Simulation summary

[OFR2] SrHfPd2 [P4/mmm]: volume per atom = 21.2 Å3/atom
[DFT-r2SCAN] RuPt [P4/mmm]: volume per atom = 14.4 Å3/atom
[PET-OMat-S (machine-learned potential)] Sn7SSe5Te [R3m]: volume per atom = 28.2 Å3/atom
[DFT-r2SCAN] Na3LuO3 [Pm-3m]: volume per atom = 13.8 Å3/atom
[rVV10] SiGeS2Se2 [C2/m]: volume per atom = 21.3 Å3/atom
[DFT-PBEsol] Al2PSb [Pmc21]: volume per atom = 24.4 Å3/atom
[DFT-r2SCAN] Cu2HgSnSe2Te2 [Fmm2], +1% [010] uniaxial strain: volume per atom = 27.5 Å3/atom
[DFT-PBEsol] Ga4BAs3Sb2 [Cm]: volume per atom = 22.7 Å3/atom
[DFT-PBEsol] delta-WN [P-6m2]: volume per atom = 10.1 Å3/atom [lab value: volume 10.23 Å³/atom (diffraction)]
[DFT-PBEsol] TaVB4 [P6/mmm]: volume per atom = 8.4 Å3/atom
[DFT-HSE06] Hf2TiAl [Fm-3m] (remark: doubtful): volume per atom = 19.5 Å3/atom
[DFT-PBEsol] LaHfN2I [P21/m], under 2 GPa pressure: volume per atom = 21.7 Å3/atom
[vdW-DF2] BaMgAsBr [P4/nmm]: volume per atom = 32.2 Å3/atom
[DFT-r2SCAN] ε-Ag3Sn: volume per atom = 18.8 Å3/atom [lab value: volume 18.49 Å³/atom (diffraction)]
[PET-MAD-S 1.6+D3(BJ) (machine-learned potential)] WSTe [P-3m1]: volume per atom = 21.5 Å3/atom
[DFT-r2SCAN] YSc3GaN5 [R3m]: volume per atom = 11.6 Å3/atom